Calculated properties

* Ba1 Mn2 Sb2 in No. 139: B3LYP average volume per atom 30 A^3/atom
* matlockite-type SrClF in P4/nmm: rVV10 average volume per atom 20 A^3/atom [experiment: volume = 19.74 Å³/atom (diffraction)]
* perovskite KMgF3 in Pm-3m: AM05 average volume per atom 13 A^3/atom [experiment: volume = 12.67 Å³/atom (diffraction)]
* orthorhombic perovskite ScAlO₃: LAK average volume per atom 9 A^3/atom [experiment: volume = 9.30 Å³/atom (293 K, diffraction)]
* Ca1 Ir1 O3 in No. 63: revPBE+D3 average volume per atom 11 A^3/atom [experiment: volume = 11.31 Å³/atom (293 K, diffraction)]
* TmPO4 in I41/amd: DFT-HSE06 average volume per atom 12 A^3/atom [experiment: volume = 11.62 Å³/atom (diffraction)]
* calciotantite (CaTa₄O₁₁): r2SCAN+rVV10 average volume per atom 13 A^3/atom [experiment: volume = 12.81 Å³/atom (diffraction)]
* PrPt2 in Fd-3m: r2SCAN+D4 average volume per atom 20 A^3/atom [experiment: volume = 19.09 Å³/atom (diffraction)]
* tetragonal U₃Si: rVV10 average volume per atom 20 A^3/atom [experiment: volume = 19.77 Å³/atom (diffraction)]
* AlOCl in Pmmn: HSEsol average volume per atom 16 A^3/atom [experiment: volume = 16.71 Å³/atom (diffraction)]
* lacunar spinel GaNb₄S₈: DFT (LDA) average volume per atom 18 A^3/atom [experiment: volume = 19.15 Å³/atom (50 K, diffraction)]
* B6 La1 in No. 221: optB86b-vdW average volume per atom 10 A^3/atom [experiment: volume = 10.26 Å³/atom (diffraction)]
* BaLa2In2Se7 in Pbam: rVV10 average volume per atom 29 A^3/atom
* Hg3Se2Br2 in C2/m: r2SCAN+D4 average volume per atom 29 A^3/atom [experiment: volume = 28.79 Å³/atom (diffraction)]
* α-TeO₂ in No. 92: r2SCAN+D4 average volume per atom 15 A^3/atom [experiment: volume = 14.70 Å³/atom (diffraction)]
* zinc-blende BeS in No. 216: r2SCAN+D3 average volume per atom 14 A^3/atom
* C15 GdPt₂: PBE+D3 average volume per atom 19 A^3/atom [experiment: volume = 18.54 Å³/atom (diffraction)]
* As1 I1 Se1 in No. 14: BLYP (remark: it relaxed far from the starting structure) average volume per atom 68 A^3/atom [experiment: volume = 30.09 Å³/atom (diffraction)]
* In1 Na1 O6 Te2 in No. 61: r2SCAN0 average volume per atom 15 A^3/atom [experiment: volume = 14.96 Å³/atom (298 K, diffraction)]
* L21 Ni₂NbSn: DFT-PBE average volume per atom 15 A^3/atom [experiment: volume = 14.74 Å³/atom (diffraction)]
* C4 K2 N4 Zn1 in No. 227: optB88-vdW average volume per atom 22 A^3/atom [experiment: volume = 22.41 Å³/atom (diffraction)]
* weissbergite (TlSbS2) in P-1: DFT-PBE average volume per atom 29 A^3/atom [experiment: volume = 26.66 Å³/atom (diffraction)]
* B8 Na2 O13 in No. 14: DFT-PBEsol average volume per atom 11 A^3/atom [experiment: volume = 10.70 Å³/atom (diffraction)]
* wulfenite (PbMoO4) in I41/a: DFT-HSE06 average volume per atom 15 A^3/atom [experiment: volume = 14.90 Å³/atom (diffraction)]
* C15 LuFe₂ in No. 227: rev-vdW-DF2 average volume per atom 15 A^3/atom
* B3 Ba5 F1 O9 in No. 62: rev-vdW-DF2 average volume per atom 16 A^3/atom [experiment: volume = 16.12 Å³/atom (293 K, diffraction)]
* Cr2 O4 Zn1 in No. 227: PBE0 average volume per atom 10 A^3/atom [experiment: volume = 10.32 Å³/atom (298 K, diffraction)]
* FeB-type TiSi in Pnma: vdW-DF2 average volume per atom 16 A^3/atom
* alunite (KAl₃(SO₄)₂(OH)₆): HSEsol average volume per atom 9 A^3/atom [experiment: volume = 9.42 Å³/atom (diffraction)]
* Pd1 Sn2 in No. 142: PET-MAD (a learned potential that was trained on r2SCAN), at its own relaxed structure and not DFT's average volume per atom 22 A^3/atom [experiment: volume = 21.37 Å³/atom (diffraction)]
* B4 La1 in No. 127: PBE+D3 average volume per atom 11 A^3/atom [experiment: volume = 11.21 Å³/atom (diffraction)]
* AgBiP2Se6 in R-3: DFT-PBEsol average volume per atom 25 A^3/atom [experiment: volume = 25.30 Å³/atom (293 K, diffraction)]